| compound | symmetry | case | expt. | functional | remark | calculated direct band gap [eV] |
|---|---|---|---|---|---|---|
| ilmenite NaBiO$_3$ | R-3, No. 148 | structure relaxed at the r²SCAN level | - | HISS | - | 3.34 |
| beta-LiGaO$_2$ | - | structure relaxed at the r²SCAN level | optical gap 5.6 eV (at an unstated temperature, on a sample made by ion exchange) | an optimally tuned hybrid with spin-orbit coupling | - | 6.43 |
| orthorhombic Cs$_2$CuCl$_4$ | Pnma, No. 62 | - | - | r²SCANh | - | 2.01 |
| CaGeO3 perovskite | Pnma | - | - | r²SCANh | - | 3.89 |
| Pb2NbO2(SeO3)2Cl | P21 | - | - | HSE06, corrected for spin-orbit coupling | - | 3.81 |
| tetragonal Tl$_4$CdI$_6$ | P4/mnc, No. 128 | after r2SCAN+rVV10 structural relaxation | optical gap 2.8 eV (at an unstated temperature) | G0W0 from r²SCAN | - | 3.30 |
| orthorhombic Zn$_2$PN$_3$ | Cmc2$_1$, No. 36 | - | - | r²SCAN0 | - | 6.13 |
| monoclinic Bi$_7$O$_5$F$_{11}$ | C2, No. 5 | - | band gap 4.05 eV (UV-vis diffuse reflectance) | HSEsol | - | 5.29 |
| KSbSe2 | P-1 | - | - | PBE0 | - | 2.65 |
| B6O | R-3m | - | - | DFT-HSE06 | - | 2.84 |
| hemimorphite (Zn$_4$Si$_2$O$_7$(OH)$_2$·H$_2$O) | - | - | - | r²SCAN0 | - | 6.59 |
| orthorhombic PbB$_4$O$_7$ | Pmn2$_1$, No. 31 | - | - | DFT-HSE06 | - | 6.29 |
| trigonal RbAg$_2$SbS$_4$ | P3$_2$21, No. 154 | after r2SCAN+rVV10 structural relaxation | - | PBE0 | - | 2.51 |
| trigonal Cs$_3$Sb$_2$Br$_9$ | P-3m1, No. 164 | after r2SCAN+rVV10 structural relaxation | band gap 2.36 eV (trigonal) | r²SCANh | - | 2.47 |
| tetragonal Ba$_3$Zr$_2$S$_7$ | P4$_2$/mnm, No. 136 | after r2SCAN+rVV10 structural relaxation | band gap 1.28 eV (single crystal, 295 K, photoluminescence peak) | r²SCAN0 | - | 2.54 |
| orthorhombic SbSBr | Pnma, No. 62 | - | band gap 2.2 eV (single crystal, photoconductivity spectrum) | r²SCAN+rVV10 | - | 2.11 |
| layered perovskite Nd$_2$Ti$_2$O$_7$ | - | - | - | HSE06+D3 | 4f levels left out | 4.59 |
| RbInS2 | C2/c | - | - | HSEsol | - | 3.23 |
| monoclinic LiV$_3$O$_8$ | P2$_1$/m, No. 11 | - | - | RPBE | - | 1.84 |
| vacancy-ordered double perovskite Rb$_2$SnBr$_6$ | Fm-3m, No. 225 | - | - | r²SCANh | - | 2.38 |
| YCl3 | C2/m | - | - | r²SCANh | - | 6.19 |
| orthorhombic RbPSe$_6$ | Pca2$_1$, No. 29 | - | - | r²SCANh | - | 2.75 |
| zinc-blende BP | F-43m | on the r2SCAN structure | BP (F-43m): smallest direct gap 4.25 eV (film, photo- and electroreflectance) | HLE17 | - | 4.10 |
| cubic ZnCo$_2$O$_4$ | Fd-3m, No. 227 | - | ZnCo2O4 (Fd-3m): optical gap 2.26 eV (film, optical transmission) | B3LYP | - | 4.12 |